Fe8Zn (I4/mmm, No. 139), (2 1 0) facet
functional: r2SCAN
surface energy per unit area: 2.35 J m-2

Ca2GaSbO6 (P21/c, No. 14), (0 1 1) facet
functional: r2SCAN
surface energy per unit area: 1.55 J m-2

Zr4C3O (C2/m, No. 12)
functional: r2SCAN
net spin moment: 0.00 μB/atom

SrRh3Zn2 (P6/mmm, No. 191), (30-31) facet
functional: r2SCAN+rVV10
WF: 3.87 eV

ordered SiTe0.75Se0.25 (P2/c, No. 13)
functional: r2SCAN+rVV10
crystal density: 5.01 g cm⁻³
decomposition energy (negative if stable): 384 meV/atom
crystal binding energy relative to isolated atoms: 3.46 eV/atom
N(EF): 0.05 per eV per atom

SrAu2Al5 (Immm, No. 71)
functional: r2SCAN
crystal density: 6.57 g cm⁻³
decomposition energy (negative if stable): 14 meV/atom
crystal binding energy relative to isolated atoms: 3.82 eV/atom
N(EF): 0.26 per eV per atom

Bi8In4CrNb3O28 (P1, No. 1)
functional: r2SCAN
crystal density: 7.66 g cm⁻³
decomposition energy (negative if stable): 35 meV/atom
crystal binding energy relative to isolated atoms: 4.83 eV/atom

ZrTi2O6 (P1, No. 1), (0 1 -1) facet
functional: r2SCAN
surface energy per unit area: 1.23 J m-2

Ca5Zr3F22 (P21212, No. 18)
functional: r2SCAN+rVV10
degree of elongation of the equilibrium particle shape: 1.18
Wulff shape flatness: 1.3
fraction of the Wulff shape covered by the predominant {hkl} family: 29 %
area-averaged γ of the equilibrium crystal shape (ECS): 0.774 J m-2
E_f of a 5 nm nanoparticle: -4.150 eV/atom
ECS sphericity: 0.92

ScTi2N2 (Immm), (103) surface
functional: r2SCAN
remark: on (103), next to Sc and Ti
r2SCAN dissociative adsorption energy of NH3 (adjacent fragments): -2.41 eV

La17BiSc6O36 (P1, No. 1)
functional: HSE06
mean atomic volume: 16.4 Å^3/atom

Zn3Se2S (Cc)
functional: r2SCAN
shear modulus: 32 GPa
Young's modulus: 84 GPa

ScSeF (Cmcm, No. 63), (0 1 0) facet
functional: r2SCAN
surface energy per unit area: 0.35 J m-2

NaNi3O5 (P21/m, No. 11)
functional: r2SCAN
crystal density: 5.44 g cm⁻³
decomposition energy (negative if stable): 85 meV/atom
crystal binding energy relative to isolated atoms: 4.41 eV/atom

Lu2MoO6 (C2/c)
functional: HSE06
mean atomic volume: 12.3 Å^3/atom

Ru2SiB2 (I4/mmm)
functional: r2SCAN
enthalpy of formation: -0.46 eV/atom

V2Al5Ge5 (Cmcm, No. 63)
functional: PBEsol
mean atomic volume: 16.2 Å^3/atom
expt.: volume 16.61 Å³/atom (293 K, diffraction)

CaPd6In6 (Immm, No. 71)
functional: r2SCAN
net spin moment: 0.00 μB/atom

CsPb2I5 (I4/mcm, No. 140)
functional: r2SCAN+rVV10
mean atomic volume: 40.3 Å^3/atom

GdIn (P4/mmm, No. 123), (2 1 0) facet
functional: r2SCAN
surface energy per unit area: 1.06 J m-2

BaRu2O6 (P-31m, No. 162), (10-11) facet
functional: RPBE
H adsorption energy (RPBE): -0.59 eV
RPBE-calculated adsorption energy E_ads for CH3: 0.61 eV
RPBE adsorption energy of H relative to that of CH3: -1.20 eV

TmFe3Si2 (Pmmn)
functional: r2SCAN
average vacancy-set energy: 1.67 eV

Cu2O (Pn-3m, No. 224)
functional: r2SCAN+U
remark: with most of the surface rearranged
degree of elongation of the equilibrium particle shape: 1
Wulff shape flatness: 1
area-averaged γ of the equilibrium crystal shape (ECS): 0.84 J m-2
E_f of a 5 nm nanoparticle: -0.489 eV/atom
ECS sphericity: 0.949

Pd8AgAu2 (C2/m, No. 12), (3 1 -1) facet
functional: r2SCAN
surface energy per unit area: 1.56 J m-2

Sc2TaN3 (Pnma, No. 62)
functional: r2SCAN+rVV10
B0: 268 GPa

Pd4Si (Cmmm, No. 65), (1 1 0) facet
functional: r2SCAN
surface energy per unit area: 1.47 J m-2

Ba24Bi15NbO64 (R3m, No. 160)
functional: HSE06
theoretical band gap Eg: 3.02 eV

TaRu6Ga5 (Cmmm, No. 65)
functional: r2SCAN
net spin moment: 0.00 μB/atom

ScCu4P2 (P42/mnm, No. 136)
functional: r2SCAN
crystal density: 6.47 g cm⁻³
decomposition energy (negative if stable): 8 meV/atom
crystal binding energy relative to isolated atoms: 4.31 eV/atom
N(EF): 0.24 per eV per atom

W5Si3-type Cr5Si3
functional: r2SCAN
net spin moment: 0.00 μB/atom

GeSiSe3 (P21/c, No. 14)
functional: evGW0
theoretical band gap Eg: 2.71 eV

LaPdIn5 (P4/mmm)
functional: PBEsol
net spin moment: 0.00 μB/atom